Calculated properties

When HgPtCl6 [C2/m] is calculated with RS-DDH, the computed lowest direct bandgap is 3.156 eV.

When Y2ScInN4 [Cmmm] is calculated with hybrid DFT (HSE06), the computed lowest direct bandgap is 1.924 eV.

We ran DFT-PBEsol on K2ZnCdSTe2 [Cm] and found that its computed lowest direct bandgap is 1.638 eV.

We ran WC on MgCd2Se3 [P3m1] and found that its computed lowest direct bandgap is 0.990 eV.

We ran LMBJ on BeZnGe2As4 [I-4] and found that its computed lowest direct bandgap is 1.453 eV.

When InAl3P2As2 [Pmm2] is calculated with RS-DDH, the computed lowest direct bandgap is 2.063 eV.

We ran HISS on La2CuAsS5 [Ima2] and found that its computed lowest direct bandgap is 2.997 eV and its hole conductivity effective mass (directional harmonic mean) is 1.166 m_e.

We ran hybrid DFT (HSE06) on InAl2N3 [I-4m2] (uniaxial strain ∥ [110]: -1.5%) and found that its computed lowest direct bandgap is 2.914 eV.

We ran rev-vdW-DF2 on NaAgS [Cmme] and found that its computed lowest direct bandgap is 2.456 eV.

When ordered Mg0.8Zn0.2O [I4/mmm] (under 6 GPa) is calculated with hybrid DFT (HSE06), the computed lowest direct bandgap is 5.797 eV.

When Cs2AuCl [Fm-3m] is calculated with DFT (LDA), the computed lowest direct bandgap is 3.076 eV.

When MgO [Fm-3m] is calculated with DSH, the computed lowest direct bandgap is 8.461 eV. As measured, it has a band gap of 7.8 eV.